Computed values

Li2HfN2 (P-3m1, no. 164); DFT-PBE; density: 7.318 g/cm^3; mean NN distance: 2.105 Å; unit-cell parameter a: 3.251 Å; c-axis length: 5.462 Å; mean distance d_avg of the 6 nearest atoms from the Hf site: 2.231 Å [measured: a = 3.253, c = 5.457 Å (hexagonal)]
ordered Sn0.25Si0.5Ge0.25O2 (C2, no. 5), +3.6% strain along the [010] axis, no transverse cell relaxation; DFT-PBEsol; calculated direct gap Eg,dir: 3.418 eV
zirconium mononitride (P6_3/mmc, no. 194), -3% axial strain in the [1-100] direction; DFT-PBE; mean atomic volume: 11.9 Å³/atom [measured: unstrained ZrN (Fm-3m): volume 11.99 Å³/atom (diffraction)]
MoSn2S2Se4 (P-3m1), at 3 GPa; rev-vdW-DF2 (remark: doubtful); N(E) within ~0.2 eV of EF: 0.214 states/eV per atom
Cu6SbAsSe8 (Amm2), +1.5% biaxial strain in the (001) plane; DFT-r2SCAN; longest center-to-vertex distance in the As coordination polyhedron: 2.493 Å; strain perpendicular to the (001) plane: -1.942 %
Li2Mn2CoO8 (C2/m, no. 12), biaxial ε∥ = -2%, (001) plane; DFT-PBEsol (remark: doubtful); mean atomic volume: 9.8 Å³/atom
Be2BiBr (P3m1, no. 156); r2SCAN+D4 (remark: without LO-TO splitting); highest phonon wavenumber at q = 0 (without LO–TO splitting): 525 cm⁻¹
SrAl2HfO6 (P4/mmm, no. 123); MACE-MPA-0 (machine-learned potential); mean atomic volume: 10.3 Å³/atom